SrHfCu2Sb4 [P4mm] by PET-MAD-S 1.6 (machine-learned potential) -> enthalpy of formation -0.43 eV per atom
tetragonal TiVMnRu [P4mm, #99] by PBEsol -> enthalpy of formation -0.45 eV per atom
tetragonal Sr2Ni2O5 [P4/mmm, #123] by PBE -> enthalpy of formation -1.63 eV per atom
tetragonal Ni3Cu4 [I4/mmm, #139] by PBEsol -> enthalpy of formation 0.01 eV per atom
RbLaHf2S6 [P4/mmm] by AM05 (remark: doubtful: it includes the strain energy of another functional's geometry) -> enthalpy of formation -1.55 eV per atom
WCr2B3 [Amm2] by PBEsol -> enthalpy of formation -0.50 eV per atom
orthorhombic InGaAlAs3 [Imm2, #44] by PBEsol+D3(BJ) (remark: doubtful: it includes the strain energy of another functional's geometry) -> enthalpy of formation -0.24 eV per atom
trigonal ordered W0.5Mo0.5Al5 [P312, #149] by LDA -> enthalpy of formation -0.21 eV per atom
hexagonal Ta2NbP3 [P-62m, #189] by r2SCAN (remark: doubtful: it includes the strain energy of another functional's geometry) -> enthalpy of formation -1.02 eV per atom
monoclinic InAlS3 [Cm, #8] by SevenNet-l3i5+D3(BJ) (machine-learned potential) -> enthalpy of formation -0.89 eV per atom
monoclinic Sr2LaMn3O9 [C2/m, #12] by PBE+U -> enthalpy of formation -2.67 eV per atom
trigonal Ta5MoN6 [P-31m, #162] by LDA (remark: doubtful: it includes the strain energy of another functional's geometry) -> enthalpy of formation -1.53 eV per atom
orthorhombic ordered CoNiSi3.5Ge0.5 [Fmm2, #42] by PET-OMat-S (machine-learned potential) -> enthalpy of formation -0.38 eV per atom
bismutocolumbite (bismuth orthoniobate) by r2SCAN -> enthalpy of formation -2.30 eV per atom
tetragonal LiAlI4 (lithium aluminum iodide) [P-4m2, #115] by PBE+D3(BJ) -> enthalpy of formation -0.89 eV per atom
cubic MnCoNiGe [F-43m, #216] by PBEsol -> enthalpy of formation -0.20 eV per atom
rhombohedral ordered Al1.5Ga0.5O3 [R3, #146] by LDA (remark: doubtful: it includes the strain energy of another functional's geometry) -> enthalpy of formation -3.16 eV per atom
TiSi3O8 [C2] by r2SCAN (remark: doubtful: it includes the strain energy of another functional's geometry) -> enthalpy of formation -3.07 eV per atom
tetragonal PbSn4Te5 [I4/mmm, #139] by PBE -> enthalpy of formation -0.31 eV per atom
NbMoTe4, isolated sheet by PBEsol (remark: doubtful: it includes the strain energy of another functional's geometry) -> enthalpy of formation -0.30 eV per atom
fluorite-type strontium dichloride [Fm-3m, #225], starting space group Pbcn by PBE+D3(BJ) -> enthalpy of formation -2.65 eV per atom; vs measured: formation enthalpy = -828.4 kJ/mol (298 K)
NiAs-type PtSb [P6_3/mmc, #194], initial space group P63/mmc by r2SCAN -> enthalpy of formation -0.44 eV per atom; vs measured: formation enthalpy = -105 kJ/mol (298.15 K, direct synthesis calorimetry)
tetragonal ordered Sn0.5Ge0.5O2 [I-4m2, #119] by revTPSS (remark: doubtful: it includes the strain energy of another functional's geometry) -> enthalpy of formation -1.63 eV per atom
trigonal YAl5N6 [P3m1, #156] by LDA (remark: doubtful: it includes the strain energy of another functional's geometry) -> enthalpy of formation -1.61 eV per atom
CdN2 [I4/mmm] by PET-MAD-S 1.6 (machine-learned potential) -> enthalpy of formation 0.28 eV per atom
Nd2Ni5B4 [C2/m] by PBE -> enthalpy of formation -0.47 eV per atom
wurtzite cadmium(II) sulfide by MACE-MPA-0 (machine-learned potential) (remark: doubtful: it includes the strain energy of another functional's geometry) -> enthalpy of formation -0.64 eV per atom; vs measured: formation enthalpy = -161.9 kJ/mol (greenockite, 298.15 K)
FeB-type hafnium monosilicide by PBEsol -> enthalpy of formation -0.90 eV per atom; vs measured: formation enthalpy = -34 kcal/mol (298 K, listed as formation energy)
tetragonal PtPbSeTe [P4/mmm, #123] by r2SCAN -> enthalpy of formation -0.15 eV per atom
monoclinic Pb2YTaS6 [C2/m, #12] by PBE -> enthalpy of formation -0.98 eV per atom
monoclinic ordered InP0.375As0.625 [Pm, #6], Pm-ordered, unlike-pair fraction 42% by r2SCAN -> enthalpy of formation -0.38 eV per atom
orthorhombic ordered Hf0.5Zr0.5VO4 [C222, #21] by PBEsol -> enthalpy of formation -2.98 eV per atom